Computed values

NaAlSe2 in C2
functional: LDA
calculated bandgap energy: 2.5 eV

Sc₄Se₃O₄ in Amm2, #38
functional: OFR2
remark: doubtful: the k-mesh, or the interpolation on it, may be too coarse
calculated bandgap energy: 0.3 eV

HfZrMoRh in P4mm, at 9 GPa
functional: optB88-vdW
calculated bandgap energy: 0.0 eV

InGa₂Al₂N₅ in I-4m2, #119
functional: HSE12s
calculated bandgap energy: 2.8 eV

β-Ge₃N₄, -3% biaxial strain parallel to (10-10)
functional: evGW0@r2SCAN
calculated bandgap energy: 4.4 eV

InGa₂N₃ in I-4m2, #119
functional: HSE06
calculated bandgap energy: 1.8 eV

CaIn₃Al in I4mm, #107, under 2 GPa
functional: HSE06
calculated bandgap energy: 0.0 eV

CdZnTe₂ in Pmc2₁, #26
functional: rev-vdW-DF2
calculated bandgap energy: 0.7 eV

CdHgS₂ in R3m, #160, under 3 GPa
functional: TASK
calculated bandgap energy: 1.2 eV

BiSbSe₂Te in P2₁/m, #11
functional: PBEsol+D3(BJ)
calculated bandgap energy: 0.2 eV
experiment: BiSbSe2Te (alloy, R-3m): band gap 0.26 eV (5 K, onset of infrared transmittance)

hexagonal diamond Si in P6₃/mmc, #194, uniaxial [0001] strain of -0.5%
functional: HSE06
calculated bandgap energy: 1.0 eV
experiment: unstrained Si (4H, P63/mmc): optical gap 1.2 eV (single crystal)

InIBr₂ in Cm, #8
functional: B1WC
calculated bandgap energy: 3.1 eV

NiFe₃ in Pmmm, #47
functional: BLYP
calculated bandgap energy: 0.0 eV

NbPt3S8 in P-3m1
functional: HSE06
calculated bandgap energy: 0.0 eV

LaAuO2 in R-3m
functional: HSE06
calculated bandgap energy: 3.8 eV

Sc₂SbSe in R3m, #160, at the lattice parameters of Sc₂SbTe
functional: mBEEF
calculated bandgap energy: 0.0 eV

Cs₂CaI₄ in I4/mmm, #139
functional: LDA
calculated bandgap energy: 3.5 eV

tetragonal SiS2 in I-42d, -4.5% uniaxial strain along [001]
functional: EV93
calculated bandgap energy: 3.7 eV

Li₂MgBr₄ in Cmmm, #65, [100], [001] shear strain component = +1.5%
functional: PBEsol
calculated bandgap energy: 4.5 eV

CdHg₄SSeTe₃ in Cm, #8
functional: HISS
calculated bandgap energy: 0.3 eV

MgHgTe₂ in P-4m2, #115, +0.5% biaxial strain parallel to (001)
functional: B3LYP+SOC
calculated bandgap energy: 1.2 eV

WHfNbO₆ in P312, #149
functional: LDA
calculated bandgap energy: 0.0 eV

VClBr3 in Pmn21, at 2 GPa
functional: sX-LDA
calculated bandgap energy: 1.7 eV

CsLiZn₂P₂ in P-3m1, #164
functional: HSE06
calculated bandgap energy: 1.8 eV